Calculated properties

Pd2In in C2/m, neutral B interstitial, 36-atom cell, Pd-rich by DFT-PBEsol -> formation energy 0.86 eV
Pt3Ni in Pmmm, (110) surface, 6.6 Å film by EV93 -> density of states within about 0.2 eV of the Fermi level 1.642 states/eV per atom, spin polarisation near the Fermi level -54.41 %, largest spin moment on one atom 0.979 μB
BaIrSbO₆ in P312, neutral oxygen vacancy (VO), periodic cell with 27 atoms by r²SCAN+D3(BJ)-ATM -> net spin moment of the cell 4 μB, largest spin moment on one atom 0.884 μB
ordered Cs₂S₀.₅Te₀.₅ in R3̄m by DFT-r2SCAN -> elastic constant C44 5.40 GPa, Poisson's ratio (Hill average) 0.351, longitudinal speed of sound in a polycrystal 2.245 km/s, transverse speed of sound in a polycrystal 1.075 km/s, elastic Debye temperature 96.08 K
GaAl₇P₃As₅ in Pm, substitutional germanium on the aluminum site (GeAl) (site 6 of 7), substituted fraction x = 1/14 by DFT (LDA) -> calculated widest gap near the Fermi level 1.161 eV, calculated gap between filled and empty levels 0.000 eV
SnSSe, Sb substituting for S in a sheet, 1 in 12 by DFT-PBEsol -> net spin moment of the cell 1 μB, largest spin moment on one atom 0.237 μB
2H-BaNiO₃ in P6₃/mmc, substitutional silicon on the oxygen site (SiO), substituted fraction x = 1/18 by DFT-HSE06 (remark: doubtful: it includes the strain energy of another functional's geometry) -> substitution energy -1.30 eV
K2UF6 in P-62m by DFT-r2SCAN -> volume 15.3 Å³/atom [observed: volume 15.49 Å³/atom (diffraction)]
ordered Sc₂Te₁.₅Se₁.₅ in C2 by DFT-HSE06 -> density 4.871 g/cm³, mean distance to the nearest neighbour 2.727 Å, lattice constant a 12.11 Å, lattice constant b 7.032 Å, lattice constant c 7.585 Å, β of the conventional cell 122.5 °
RbTeS₂ in P1 by DFT-PBEsol -> shear modulus (Hill average) 6.55 GPa, Young's modulus (Hill average) 17.12 GPa, highest zone-centre vibration of the computed cell 461.1 cm⁻¹, Poisson's ratio (Hill average) 0.306, longitudinal speed of sound in a polycrystal 2.558 km/s, transverse speed of sound in a polycrystal 1.351 km/s
Cr₂Pd₃Pt₅ in Pm by PET-OMat-S (machine-learned potential) (remark: not the ground state) -> formation energy -0.14 eV/atom
BaCaCdSb₂ in Cmc2₁, (100) face, film thickness 9.4 Å by DFT-r2SCAN -> calculated band gap 1.09 eV
ordered Cd₀.₂Hg₀.₈Te in Cm, substitutional indium on the mercury site (InHg) (site 2 of 2), substituted fraction x = 1/12 by DFT-HSE06 (remark: doubtful) -> substitution energy 0.11 eV
Rb₂PdF₃Br in Amm2 by HISS (remark: doubtful) -> hole mass (harmonic mean over directions) 1.594 m_e
Cu₂ZnSnSe₄ in I4̄2m, substitutional palladium on the copper site (PdCu), substituted fraction x = 1/8 by PBEsol+DMFT -> largest lasting moment of a d shell in the paramagnet 0.020 μB, largest instantaneous moment of a d shell 0.445 μB
CaAl4 in I4/mmm by DFT-PBEsol -> density of states within about 0.4 eV of the Fermi level 0.364 states/eV per atom
FePd₃Au in C2/c, (001) face, film thickness 4.5 Å by DFT-PBEsol -> mean distance to the nearest neighbour 2.610 Å, distance between the film's outermost nuclei 2.527 Å, shortest distance between two atoms 2.553 Å
HfTa₂SiGe in Pmc2₁ by AM05 -> density of states within about 0.4 eV of the Fermi level 0.322 states/eV per atom
HgSn₃SbAs in P2₁/m, (001) face, film thickness 8.9 Å by DFT-r2SCAN -> work function 4.25 eV
CaIn₂TiO₆ in R3, neutral calcium vacancy (VCa), periodic cell with 40 atoms by DD-PBE0 -> calculated widest gap near the Fermi level 2.828 eV, calculated gap between filled and empty levels 1.028 eV, net spin moment of the cell 2 μB, largest spin moment on one atom 0.387 μB
Zr₂InN in P6₃/mmc, substitutional selenium on the nitrogen site (SeN), substituted fraction x = 1/8 by MS0 -> density of states within about 0.4 eV of the Fermi level 0.411 states/eV per atom
Au₂Ag₇ in P6̄2m, (101̄0) face, film thickness 20.6 Å by DFT-r2SCAN -> work function 4.51 eV
MgAgP in F4̄3m, (110) face, film thickness 10.7 Å by rSCAN -> calculated smallest direct gap 0.302 eV
Al5GaP5As in P1 by DFT-HSE06 -> density 2.878 g/cm³, mean distance to the nearest neighbour 2.376 Å, lattice constant a 5.508 Å, lattice constant b 6.745 Å, lattice constant c 7.790 Å, mean distance from Ga to its 4 nearest neighbours 2.379 Å